Computed values

- ordered Hg0.5Zn0.5S0.75Se0.25 (P3m1, no. 156): MACE-MPA-0 (machine-learned potential) C44 17.01 GPa, Hill-averaged Poisson ratio 0.334, longitudinal sound speed in the polycrystalline material 3.654 km/s, v_t (polycrystal) 1.823 km/s, elastic Debye temperature θ_D 209.8 K
- Cd5HgSe5Te (P3m1, no. 156): Stillinger-Weber (force field) C44 24.09 GPa
- Ag2CuSn (P3m1, no. 156): PET-OMat-S (machine-learned potential) C44 11.00 GPa, Hill-averaged Poisson ratio 0.439, longitudinal sound speed in the polycrystalline material 3.153 km/s, v_t (polycrystal) 1.039 km/s, elastic Debye temperature θ_D 132.9 K
- Li2TiWO6 (R3, no. 146): MACE-MPA-0 (machine-learned potential) C44 53.29 GPa, Hill-averaged Poisson ratio 0.252, longitudinal sound speed in the polycrystalline material 5.867 km/s, v_t (polycrystal) 3.380 km/s, elastic Debye temperature θ_D 509.6 K
- FeCo3PdNi3 (P-4m2, no. 115): SevenNet-0 (machine-learned potential) C44 90.95 GPa, Hill-averaged Poisson ratio 0.371, longitudinal sound speed in the polycrystalline material 5.483 km/s, v_t (polycrystal) 2.480 km/s, elastic Debye temperature θ_D 369.5 K
- Bh-ordered CoPt: EAM (force field) C44 58.20 GPa, Hill-averaged Poisson ratio 0.386, longitudinal sound speed in the polycrystalline material 4.398 km/s, v_t (polycrystal) 1.894 km/s, elastic Debye temperature θ_D 273.1 K
- Y4IrCuZn2 (R-3m, no. 166): PET-MAD-S 1.6 (machine-learned potential) C44 33.00 GPa, Hill-averaged Poisson ratio 0.294, longitudinal sound speed in the polycrystalline material 4.090 km/s, v_t (polycrystal) 2.208 km/s, elastic Debye temperature θ_D 264.9 K
- ordered GaP0.4As0.4Sb0.2 (I-4m2, no. 119): GFN1-xTB (tight binding) C44 35.70 GPa, Hill-averaged Poisson ratio 0.292, calculated Vickers hardness (empirical relation) 4.488 GPa, longitudinal sound speed in the polycrystalline material 4.652 km/s, v_t (polycrystal) 2.523 km/s, elastic Debye temperature θ_D 289.5 K
- cubic zirconium nitride: PW91 C44 119.5 GPa, Hill-averaged Poisson ratio 0.250, longitudinal sound speed in the polycrystalline material 7.929 km/s, v_t (polycrystal) 4.577 km/s, elastic Debye temperature θ_D 658.0 K; vs expt.: C44 = 138 GPa (rock salt), Poisson's ratio = 0.26, Debye temperature = 515 K (B1, calorimetric, computed per mole of metal atoms only, low-temperature specific heat)
- Mg3ZnSe4 (P-43m), on the lattice of ZnCd3Se4: r²SCAN C44 27.64 GPa, Hill-averaged Poisson ratio 0.279, longitudinal sound speed in the polycrystalline material 4.380 km/s, v_t (polycrystal) 2.424 km/s, elastic Debye temperature θ_D 267.3 K
- AlNbCo6 (P4/mmm, no. 123): SevenNet-l3i5 (machine-learned potential) C44 112.8 GPa, Hill-averaged Poisson ratio 0.342, longitudinal sound speed in the polycrystalline material 5.844 km/s, v_t (polycrystal) 2.863 km/s, elastic Debye temperature θ_D 420.1 K
- MnSnNBi (P3m1, no. 156): MACE-MPA-0 (machine-learned potential) (remark: not the ground state; doubtful: it relaxed to a cell whose proportions differ from the given one's by over 8%) C44 0.40 GPa, Hill-averaged Poisson ratio 0.418
- hexagonal-diamond germanium (P6_3/mmc, no. 194), lonsdaleite-type starting structure: LDA (remark: doubtful) C44 43.23 GPa, Hill-averaged Poisson ratio 0.222, calculated Vickers hardness (empirical relation) 7.572 GPa, longitudinal sound speed in the polycrystalline material 5.040 km/s, v_t (polycrystal) 3.012 km/s, elastic Debye temperature θ_D 355.1 K; vs expt.: Ge (Fd-3m): Poisson's ratio = 0.207 (isotropic average of measured elastic constants), microindentation hardness = 7.644 GPa, longitudinal speed of sound = 5.41 km/s, transverse speed of sound = 3.1 km/s (293 K); Ge (diamond, Fd-3m): Debye temperature = 360 K (mean value)
- Mg10ZnPb (P-62m, no. 189): PET-OMat-S (machine-learned potential) C44 10.61 GPa
- ordered Hf0.8Zr0.2N (R-3m, no. 166): MACE-MPA-0 (machine-learned potential) C44 147.8 GPa, Hill-averaged Poisson ratio 0.296, longitudinal sound speed in the polycrystalline material 5.989 km/s, v_t (polycrystal) 3.226 km/s, elastic Debye temperature θ_D 471.4 K
- InGa2PAs2 (P3m1, no. 156): PET-OMAD-S (machine-learned potential) C44 27.37 GPa, Hill-averaged Poisson ratio 0.285, calculated Vickers hardness (empirical relation) 4.738 GPa, longitudinal sound speed in the polycrystalline material 4.526 km/s, v_t (polycrystal) 2.480 km/s, elastic Debye temperature θ_D 287.0 K
- ordered Ge1.5Sn1.5N4 (P-6, no. 174): PET-OMat-S (machine-learned potential) C44 40.91 GPa, Hill-averaged Poisson ratio 0.273, calculated Vickers hardness (empirical relation) 7.516 GPa, longitudinal sound speed in the polycrystalline material 5.360 km/s, v_t (polycrystal) 2.995 km/s, elastic Debye temperature θ_D 405.5 K
- ordered Hf0.5Zr0.5N (P-3m1, no. 164): MACE-MPA-0 (machine-learned potential) C44 92.22 GPa, Hill-averaged Poisson ratio 0.277, longitudinal sound speed in the polycrystalline material 6.408 km/s, v_t (polycrystal) 3.557 km/s, elastic Debye temperature θ_D 511.0 K
- zirconium monoarsenide (Fm-3m, no. 225): PW91 C44 35.02 GPa
- RuCo2NiSi8 (P4/mmm): SevenNet-l3i5 (machine-learned potential) C44 54.99 GPa, Hill-averaged Poisson ratio 0.429, longitudinal sound speed in the polycrystalline material 6.316 km/s, v_t (polycrystal) 2.223 km/s, elastic Debye temperature θ_D 316.1 K
- CaMgV2P4 (P4/mmm, no. 123): MACE-MPA-0 (machine-learned potential) C44 30.05 GPa, Hill-averaged Poisson ratio 0.247, longitudinal sound speed in the polycrystalline material 6.076 km/s, v_t (polycrystal) 3.522 km/s, elastic Debye temperature θ_D 448.6 K
- Ga2AlAs3 (P3m1, no. 156): GFN1-xTB (tight binding) C44 25.21 GPa
- LiInTa2N4 (I-4m2, no. 119): PET-MAD-S 1.6 (machine-learned potential) C44 104.8 GPa, Hill-averaged Poisson ratio 0.269, longitudinal sound speed in the polycrystalline material 6.285 km/s, v_t (polycrystal) 3.534 km/s, elastic Debye temperature θ_D 532.6 K
- TaCo2 (Fd-3m): GGA-PBEsol C44 156.7 GPa, largest local magnetic moment (spin contribution) 0.305 μ_B, Hill-averaged Poisson ratio 0.281, longitudinal sound speed in the polycrystalline material 5.812 km/s, v_t (polycrystal) 3.209 km/s, elastic Debye temperature θ_D 462.2 K